DFT results

Li2GaAlO4 in Pc by DFT (PBEsol) -> atomic volume 10 Å³/atom
ordered Hf0.25Ti0.25Zr0.5O2 in P-1, -3% biaxial strain parallel to (001) by MACE-MPA-0 (machine-learned potential) -> atomic volume 12 Å³/atom
bismuth antimonate in Pnna, at 5 GPa by DFT (LDA) -> atomic volume 13 Å³/atom; vs lab value: BiSbO4 (C2/c) at ambient pressure: volume = 12.86 Å³/atom (293 K, diffraction)
AlNi in R-3m, +1.5% biaxial strain parallel to (0001) by DFT (PBEsol) -> atomic volume 12 Å³/atom; vs lab value: unstrained AlNi (Pm-3m): volume = 11.96 Å³/atom (diffraction)
Al2Au in I4/mcm by MACE-MPA-0 (machine-learned potential) -> atomic volume 18 Å³/atom; vs lab value: Al2Au (Fm-3m): volume = 18.00 Å³/atom (diffraction)
Ge2Sb2S5 in Cm by DFT (PBEsol) -> atomic volume 23 Å³/atom
ordered TlGaSe1.5Te0.5 in P3m1, -1.2% uniaxial deformation along [11-20] by PET-MAD-S 1.6+D3(BJ) (machine-learned potential) -> atomic volume 28 Å³/atom
CoPtPdMn in Pmmm by DFT (PBE) (remark: not the ground state) -> atomic volume 14 Å³/atom
AgSn2 in Fm-3m by PET-OMAD-S (machine-learned potential) -> atomic volume 25 Å³/atom
ZrPtS4 in C2/m, -1.5% biaxial strain parallel to (100) by PET-OMat-S+D3(BJ) (machine-learned potential) -> atomic volume 20 Å³/atom
LaLuAl2O6 in I-42m, at 12 GPa by DFT (PBE) -> atomic volume 10 Å³/atom
MgCd2Zn3O6 in Cm, at 5 GPa by DFT (PBEsol) -> atomic volume 13 Å³/atom
ordered Ga0.75Al0.25P in Cm, -2% biaxial strain parallel to (010) by GFN1-xTB (tight binding) -> atomic volume 22 Å³/atom
ordered Ge0.75Si0.25O2 in Cmmm by DFT (PBE) -> atomic volume 9 Å³/atom
InBP2 in P-4m2, +4.5% biaxial strain parallel to (001) by DFT (r2SCAN) -> atomic volume 19 Å³/atom
Ga2AlPAs2 in I-4m2, +2% biaxial strain parallel to (001) by DFT (PBE) -> atomic volume 23 Å³/atom